Simulation summary

Within SCAN0, O$_3$PbZr (P2$_1$/m, monoclinic) is found to have a calculated E$_g$^dir of 5.045 eV. BiCaO$_6$RaSc (F-43m, cubic) was studied in RS-DDH, where its calculated E$_g$^dir equals 4.062 eV. Ga2Hf2O7 (C2/m) was studied in HSE06, where its calculated E$_g$^dir equals 4.556 eV and its directionally averaged hole effective mass (harmonic mean) equals 1.713 m₀. C$_4$H$_6$N$_4$O$_3$S$_2$ (P-1, triclinic) (at a pressure of 3 GPa) was studied in rVV10, where its calculated E$_g$^dir equals 3.062 eV. Nb3VSe10 (Pm) (+2% biaxial strain in the (001) plane) was studied in HSE06+D3(BJ), where its calculated E$_g$^dir equals 0.478 eV. CO$_2$ (P4$_2$/mnm, tetragonal) (at a pressure of 1.5 GPa) was studied in PBEsol+D3, where its calculated E$_g$^dir equals 7.179 eV. Within DD-PBE0, C$_4$H$_2$N$_{10}$O$_7$ (Pc, monoclinic) is found to have a calculated E$_g$^dir of 4.503 eV. Within PBE0, O$_4$Sn$_2$Ti (P4$_2$/mbc, tetragonal) is found to have a calculated E$_g$^dir of 2.745 eV. Experimentally, O4Sn2Ti (P42/mbc) has an optical gap of 1.5 eV (roughly, the onset of the photovoltage, at an unstated temperature, by surface photovoltage spectroscopy, on a powder). Within PBE0-1/3+SOC, Br$_2$ILi (R-3m, rhombohedral) is found to have a calculated E$_g$^dir of 2.995 eV. Within ωB97X, CaO$_4$Sc$_2$ (Pnma, orthorhombic) (at a pressure of 20 GPa) is found to have a calculated E$_g$^dir of 10.46 eV. Within HSE06+D3(BJ), C$_3$H$_6$N$_{10}$Te$_3$ (P1, triclinic) (at a pressure of 2 GPa) (remark: doubtful) is found to have a calculated E$_g$^dir of 0.411 eV. Within LDA, CsNaPdSi2 (P-6m2) is found to have a calculated E$_g$^dir of 0.504 eV.